Simulation summary

formula	space group	system	experimental value	theory	remark	result
TaRh2Cu	Pmmm, no. 47	-	-	HSE06 hybrid DFT	-	ΔH_f -0.6 eV per atom
BaP3	C2/m, no. 12	-	-	r2SCAN50	-	computed band gap E_g 3.3 eV
KBe4As3	P4/mmm, no. 123	-	-	DFT (PBEsol)	without LO-TO splitting	top zone-centre optical mode 556 cm-1
BaBiBO4	C2/m, no. 12	-	-	r2SCAN meta-GGA	without LO-TO splitting	top zone-centre optical mode 1286 cm-1
ScIn2N3	P-3m1, no. 164	-	-	SevenNet-0 (machine-learned potential)	-	elastic stiffness coefficient c44 62.77 GPa; Poisson's ratio from the Hill-averaged bulk and shear moduli 0.305; longitudinal acoustic velocity (polycrystalline average) 6.066 km/s; aggregate shear-wave velocity V_S 3.212 km/s; θ_D from the mean sound velocity 459.7 K
BaSi2	P4332	-1% biaxial strain in the (111) plane	BaSi2 (orthorhombic, Pnma): highest zone-centre phonon 486 cm⁻¹ (film, Raman microscopy)	SG4	without LO-TO splitting	top zone-centre optical mode 393 cm-1
W2CrSi2C5	P3m1, no. 156	keeping the W2HfSi2C5 lattice	-	DFT (PBEsol)	without LO-TO splitting	top zone-centre optical mode 703 cm-1
hexagonal WSi2	P6222	+0.8% uniaxial strain along [11-20]	unstrained WSi2 (I4/mmm): volume 13.48 Å³/atom (diffraction)	DFT (PBEsol)	-	cell volume per atom 13 Å3/atom